First-principles data

| compound | space group | case | theory | remark | result | experimental value |
|---|---|---|---|---|---|---|
| Mg4MnCd3S4Te4 | No. 8 | +4.5% strain along [010], no Poisson relaxation | AM05 | - | largest on-site spin moment 4.481 μ_B | - |
| RuCo2CuAl4 | No. 139 | -1.5% (001) biaxial strain | PET-OMat-S (machine-learned potential) | - | elastic strain energy 3.435 meV/atom; mean in-plane stress σ_∥ (positive = tensile) -2.965 GPa | - |
| CrMn2I6 | C2/m | +1% biaxial strain in the (001) plane | BEEF-vdW | - | largest on-site spin moment 4.425 μ_B; elastic strain energy 1.045 meV/atom; mean in-plane stress σ_∥ (positive = tensile) 0.476 GPa | - |
| 1T-molybdenum disulfide | No. 164 | at p = 4 GPa | rev-vdW-DF2 | - | volume per atom 16.4 Å3/atom | MoS2 (R3m) at ambient pressure: volume = 17.73 Å³/atom (diffraction) |
| Zr3O | No. 182 | +1.5% (11-20) biaxial strain | PET-MAD-S 1.6 (machine-learned potential) | - | elastic strain energy 5.198 meV/atom; mean in-plane stress σ_∥ (positive = tensile) 3.111 GPa | - |
| As2SnTeSe4 | No. 1 | using the Sb2SnTeSe4 cell parameters | PBEsol | doubtful | CBM effective mass 0.73 m_e | - |
| Ta2HfS2Se4 | P3m1 | - | OFR2 | - | reflectivity R(λ = 589 nm) 24.74 %; refractive index n (λ = 589 nm) 2.892; Im(ñ) at 589 nm 0.471; refractive index n (λ = 193 nm) 2.100; Im(ñ) at 193 nm 1.985 | - |
| Pt2RhCo4Ni | P4/mmm | - | PBEsol+DMFT | - | calculated band gap 0.00 eV | - |
| triclinic rubrene (C42H28) | No. 2 | - | SOGGA | doubtful | harmonic mean of the directional hole effective masses 2.765 m_e | - |
| Ir8Li3HgGe4 | No. 139 | - | r2SCAN+SOC | - | formation enthalpy -0.09 eV per atom | - |
| MnGeSe3 | No. 63 | - | PBEsol+DMFT | - | highest long-lived on-site d-electron moment in the paramagnetic (PM) phase 4.100 μ_B; largest unscreened (instantaneous) d-shell local moment 4.227 μ_B | - |
| Zr5Mn3 | No. 123 | - | LDA | - | formation enthalpy -0.04 eV per atom | - |
| BaPb2Te3 | No. 164 | -0.5% (0001) biaxial strain | GW (G₀W₀@HSE06) | - | threshold energy for strong absorption (10 per micrometer) 2.518 eV; reflectivity R(λ = 589 nm) 37.09 %; refractive index n (λ = 589 nm) 4.115; Im(ñ) at 589 nm 0.031; refractive index n (λ = 193 nm) 0.840; Im(ñ) at 193 nm 1.359 | - |
| langasite-type Sr3Fe3Si2SbO14 | - | 120° magnetic order | r2SCAN | - | largest on-site spin moment 3.727 μ_B; energy difference E − E(ferromagnetic start) -27.06 meV per Fe atom | Sr3Fe3Si2SbO14 (P321): ordered moment = 4.31 μB (for Fe, 1.8 K, neutron powder diffraction) |
| Ca2Hg3Cu2 | C2/m | - | r2SCAN | - | volume per atom 21.6 Å3/atom | - |
| Nb6WSi | No. 200 | - | SevenNet-0 (machine-learned potential) | - | formation enthalpy -0.19 eV per atom | - |